{"formula": "ordered Ba0.875Ca0.125ZrO3", "sg": "Pm-3m", "xc": "MACE-MPA-0 (machine-learned potential)", "lowest zone-center optical phonon frequency (negative if imaginary) [cm^-1]": -107.2}
{"formula": "PtOTe", "sg": "P3m1", "xc": "DFT (PBE)", "bulk modulus [GPa]": 90}
{"formula": "TaWGe", "sg": "P3m1", "xc": "DFT (PBE)", "electronic DOS in a window of about ±0.2 eV centered on the Fermi energy [states/eV per atom]": 0.576, "mean magnitude of the group velocity on the Fermi surface [10⁵ m/s]": 4.497, "orientationally averaged unscreened plasma frequency [eV]": 4.390, "ħω_p,ab [eV]": 4.391, "intraband plasma frequency ωp (E ∥ c) [eV]": 4.388, "⟨ρλ⟩ (orientational average) [10⁻¹⁶ Ω m²]": 13.67}
{"formula": "pyrochlore Hg2Nb2O7", "case": "+1% biaxial strain parallel to (001)", "xc": "DFT (PBEsol)", "lowest zone-center optical phonon frequency (negative if imaginary) [cm^-1]": -118.7}
{"formula": "intermetallic RhNi2Cu2Al5", "sg": "Cm", "xc": "DFT (PBEsol)", "shortest center-to-vertex distance in the Rh coordination polyhedron [Å]": 2.450, "longest Rh bond length in the first coordination shell [Å]": 2.879}
{"formula": "lanthanum yttrium oxide La3YO6", "sg": "P3m1", "case": "(0001)-plane biaxial strain: +1%, cell clamped out of plane", "xc": "PET-MAD-S 1.6 (machine-learned potential)", "elastic strain energy [meV/atom]": 3.146, "average in-plane stress (tensile positive) [GPa]": 3.167}
{"formula": "magnesium manganese germanide Mg3Mn6Ge5", "sg": "P63/m", "xc": "DFT (PBE)", "a [Å]": 6.575, "cell length c [Å]": 12.09}
{"formula": "ordered HfS1.25Se0.75", "sg": "Cm", "xc": "DFT (PBEsol)", "enthalpy of formation [eV per atom]": -1.49}
{"formula": "ordered In0.375Ga0.625Se", "case": "2D form, in-plane εxx = εyy = +1%", "xc": "HSE06@PBE", "valence band maximum below the vacuum level [eV]": 6.19}
{"formula": "InGaCuO4", "sg": "R3m", "xc": "DFT (PBE)", "electronic DOS in a window of about ±0.2 eV centered on the Fermi energy [states/eV per atom]": 0.293, "spin polarisation near the Fermi level [%]": -88.66, "highest spin moment of any atom [μB]": 0.624}
{"formula": "barium tin titanium oxide Ba2SnTiO6", "sg": "P4/mmm", "case": "+3% [100] uniaxial strain", "xc": "DFT (PBE)", "elastic strain energy [meV/atom]": 7.305, "tension-positive uniaxial stress [GPa]": 5.569}
{"formula": "half-Heusler YPtBi", "case": "(111)-plane biaxial strain: -4.5%, cell clamped out of plane", "xc": "DFT-LDA", "elastic strain energy [meV/atom]": 87.90, "average in-plane stress (tensile positive) [GPa]": -14.53}
{"formula": "cubic HfO2", "sg": "Fm-3m", "experiment": "volume = 11.15 Å³/atom (diffraction)", "xc": "r2SCAN meta-GGA", "mean atomic volume [Å³/atom]": 10.6}
{"formula": "ordered Hf0.75Ti0.25O2", "sg": "P2/m", "case": "at 1.5 GPa", "xc": "r2SCAN meta-GGA", "a [Å]": 4.743, "cell parameter along the b axis [Å]": 3.153, "cell length c [Å]": 9.494, "volumetric mass density [g/cm³]": 8.320, "avg. NN distance rNN [Å]": 2.025, "shortest center-to-vertex distance in the Hf coordination polyhedron [Å]": 2.060}
{"formula": "CsCl-type TiZn", "case": "initial space group: Pmma", "xc": "PW91", "enthalpy of formation [eV per atom]": -0.19}
{"formula": "strontium zirconium tantalum oxide Sr2ZrTaO6", "sg": "P4/mmm", "xc": "r2SCAN meta-GGA", "mean atomic volume [Å³/atom]": 13.7}
{"formula": "intermetallic PtCu5", "sg": "Cmmm", "xc": "r2SCAN meta-GGA", "longest Pt bond length in the first coordination shell [Å]": 2.607}
{"formula": "ordered In0.5Ga0.5N", "sg": "R-3m", "xc": "DFT (PBE)", "mean atomic volume [Å³/atom]": 11.4}
{"formula": "zinc tantalum oxide Zn4Ta2O9", "sg": "P-3c1", "case": "(10-10)-plane biaxial strain: +3%, cell clamped out of plane", "xc": "DFT-LDA", "calculated energy band gap [eV]": 2.91}
{"formula": "Sr2SbNbTe6", "sg": "P-3m1", "xc": "DFT (PBE)", "remark": "doubtful: it includes the strain energy of another functional's geometry", "enthalpy of formation [eV per atom]": -0.55}
{"formula": "magnesium zinc telluride MgZn2Te3", "sg": "P3m1", "case": "at 2 GPa", "xc": "PW91", "calculated Eg (direct) [eV]": 1.395}
{"formula": "NiAs-type TiAs", "case": "+1.6% biaxial strain parallel to (0001)", "xc": "PET-MAD-S 1.6 (machine-learned potential)", "remark": "without LO-TO splitting", "highest phonon wavenumber at q = 0 (without LO–TO splitting) [cm^-1]": 254}
{"formula": "NiSnCl6", "sg": "R3", "case": "on the lattice of NiSnBr6", "xc": "rev-vdW-DF2", "highest spin moment of any atom [μB]": 1.440}
{"formula": "Ge2BiSbS5", "sg": "Cm", "case": "-1.5% [001] uniaxial strain", "xc": "r2SCAN meta-GGA", "elastic strain energy [meV/atom]": 1.111, "tension-positive uniaxial stress [GPa]": -0.900}